First-principles data

PET-MAD-S 1.6 (machine-learned potential) predicts that LuPdCuSn (F-43m) (on the lattice of ScPdCuSn) (remark: without LO-TO splitting) has a highest Γ-point phonon frequency of 159 1/cm.
PET-MAD-S 1.6 (machine-learned potential) gives AgCuZnSnTe4 (I-4) a G_VRH of 17.17 GPa, a Young's modulus E in the Hill approximation of 45.75 GPa, a C11 of 58.62 GPa, a C12 of 39.15 GPa, a C13 of 38.23 GPa and a C33 of 59.68 GPa.
PBEsol gives ZnCdO4 (P21/c) a longitudinal wave speed cL in a polycrystal of 5.745 km/s, a shear sound speed (polycrystalline) of 2.828 km/s and a Debye characteristic temperature from elastic data of 426.2 K.
r2SCAN gives Sr2MgTe3 (P-3m1) a formation enthalpy of -1.65 eV/atom.
HSE06 gives CaIr2B2 (Fddd) (on the lattice of SrIr2B2) a calculated band-gap energy of 0.00 eV.
PBEsol gives InGa5B2Sb8 (R3m) (-1% uniaxial strain along [11-20]) (remark: without LO-TO splitting) a highest Γ-point phonon frequency of 545 1/cm.
HSE06 predicts that ZnHfN2 (I-42d) has a calculated band-gap energy of 3.25 eV.
r2SCAN gives ε-In2S3 (+1% biaxial strain in the (10-10) plane) an energy relative to the unstrained structure of 1.661 meV per atom and a mean in-plane stress σ∥ (positive = tensile) of 1.180 GPa.
MACE-MPA-0 (machine-learned potential) predicts that CaPtSi (P4/nmm) has a formation enthalpy of -0.81 eV/atom.
HLE16 gives Ag2MnSiS3Se (Cm) (remark: doubtful) an average electron effective mass of 3.93 m_0.
HSE06+D3 predicts that GaSF (R3m) (at 8 GPa) has a calculated minimum vertical band gap of 4.987 eV.
PBEsol+DMFT gives BaVNiP2 (I-4m2) (+0.8% biaxial strain in the (110) plane) a highest long-lived on-site d-electron moment in the paramagnetic (PM) phase of 0.763 μB, a max. instantaneous d moment of 1.992 μB and a quasiparticle mass renormalization of 1.702.
In experiments on unstrained Ni0.5Pt0.5 (alloy, Fm-3m), the ordered moment is 0.28 μB (for Ni, magnetic diffuse neutron scattering). HSE06 gives NiPt (R-3m) (+2.25% biaxial strain in the (10-10) plane) a D(E) averaged from about 0.2 eV below to about 0.2 eV above EF of 0.294 states/eV per atom, a spin polarisation of the electronic states near the Fermi level of 2.85 %, a largest atomic spin magnetic moment of 1.197 μB, an energy relative to the unstrained structure of 16.46 meV per atom and a mean in-plane stress σ∥ (positive = tensile) of 8.417 GPa.
OFR2 gives PtRhB2 (I-4m2) a D(E) averaged from about 0.2 eV below to about 0.2 eV above EF of 0.468 states/eV per atom and an avg. Fermi velocity vF of 4.882 10⁵ m/s.
PBEsol gives MgLu2GeO6 (R-3) a softest optical mode frequency at q = 0 (negative if unstable) of 98.40 1/cm, a relative permittivity εr (electronic contribution, averaged over directions) of 4.243, a lattice thermal conductivity at 300 K, averaged over x, y and z of 2.724 W m⁻¹ K⁻¹, a 300 K lattice thermal conductivity (LTC) transverse to the c axis of 3.025 W m⁻¹ K⁻¹, a lattice contribution to the c-axis thermal conductivity at 300 K of 2.124 W m⁻¹ K⁻¹ and an average lattice thermal conductivity of the isotopically pure crystal at 300 K of 2.737 W m⁻¹ K⁻¹.
PBEsol predicts that ScIn3GaN5 (R3m) (-0.75% biaxial strain in the (0001) plane) has a V/N of 14.2 Å³ per atom.